compound  space group  functional  remark  formation energy [eV atom⁻¹]  measured
Sc6CoNiIn4  I4/mmm  r²SCAN  -  -0.52  -
tetragonal Zr4MoGe3  I4/mcm, no. 140  HSE06  -  -0.79  -
rhombohedral SnSi3S6  R3, no. 146  HSE06  doubtful: it includes the strain energy of another functional's geometry  -0.31  -
orthorhombic In2PSb  Ima2, no. 46  r2SCAN+SOC  doubtful: it includes the strain energy of another functional's geometry  -0.25  -
monoclinic HgAlGaSe2  C2/m, no. 12  AM05  doubtful: it includes the strain energy of another functional's geometry  -0.45  -
trigonal InAl3N2P2  P3m1, no. 156  GGA-PBEsol  -  -0.42  -
hexagonal Nb2Cu3Al  P6_3/mmc, no. 194  r2SCAN+D3(BJ)  doubtful: it includes the strain energy of another functional's geometry  -0.15  -
tetragonal SrO  P4_2/mnm, no. 136  MACE-MPA-0 (machine-learned potential)  -  -2.74  SrO (Fm-3m): formation enthalpy = -592 kJ/mol (298 K, Kubaschewski thermochemical tables)
rhombohedral Ti4MoC5  R-3m, no. 166  OFR2  doubtful: it includes the strain energy of another functional's geometry  -0.87  -
Ag2CdSnTe3Se  Cm  HSE06  -  -0.35  -
rhombohedral Hf4Zr2TiN7  R3m, no. 160  PET-OMat-S (machine-learned potential)  -  -1.81  -
tetragonal SnMoO4  I4_1md, no. 109  GGA-PBEsol  not the ground state  -1.75  -
tetragonal TiRu3Al2  P4/mmm, no. 123  LDA  doubtful: it includes the strain energy of another functional's geometry  -0.71  -
tetragonal CaPdPtAu4  I-4m2, no. 119  MACE-MPA-0 (machine-learned potential)  -  -0.40  -
Sr2Ca6Si3Ge  Pm  r²SCAN  -  -0.58  -
rhombohedral Hf2TaS3Se3  R3, no. 146  HSE06+D3(BJ)  doubtful: it includes the strain energy of another functional's geometry  -1.44  -